Simulation summary

compound; space group; system; functional; maximum aqueous decomposition free energy per manganese atom between 0.6 and 1.5 V at pH 14 [eV]
H1 Lu1 Mn2 O6; Cm; pH: 14; derived from a Pourbaix diagram (r2SCAN, with tabulated energies of ions and oxides); 0.59
Ca2Mn3O8; C2/m; -; derived from a Pourbaix diagram (r2SCAN+rVV10, with tabulated energies of ions and oxides); 0.52
Bi2Mn3O9; P2/m; -; derived from a Pourbaix diagram (r2SCAN+U, with tabulated energies of ions and oxides); 1.14
alpha-SrMnO3; P6_3/mmc; -; derived from a Pourbaix diagram (r2SCAN+rVV10, with tabulated energies of ions and oxides); 0.62
quadruple perovskite Cu3CdMn4O12; -; -; derived from a Pourbaix diagram (r2SCAN, with tabulated energies of ions and oxides); 0.71